DFT results

We ran G0W0 from r2SCAN on tricalcium tungstate (Ca3WO6) [R3] (against: GaN) and found that its calculated fundamental band gap from G₀W₀ is 5.66 eV. Measurements on Ca3WO6 (P21/c) find a band gap of 3.6 eV (powder, diffuse reflectance). We ran G0W0 from r2SCAN on BiScO4 [P-1] and found that its calculated fundamental band gap from G₀W₀ is 2.29 eV. When Y2ScO3(OH)Se [R-3m] is calculated with G0W0 from r2SCAN, the calculated fundamental band gap from G₀W₀ is 4.04 eV. When Li2HfI6 [R-3] is calculated with G0W0 from r2SCAN, the calculated fundamental band gap from G₀W₀ is 3.93 eV. We ran G0W0 from r2SCAN on In2(O2)F4 [C2/m] and found that its calculated fundamental band gap from G₀W₀ is 4.85 eV. When InCrNbO7 [P-3] is calculated with G0W0 from r2SCAN, the calculated fundamental band gap from G₀W₀ is 4.05 eV. When YWB4 [Pbam] is calculated with G0W0 from r2SCAN, the calculated fundamental band gap from G₀W₀ is 0.39 eV. We ran G0W0 from r2SCAN on CsSi3BP4 [P21/m] (against: Si) and found that its calculated fundamental band gap from G₀W₀ is 2.51 eV.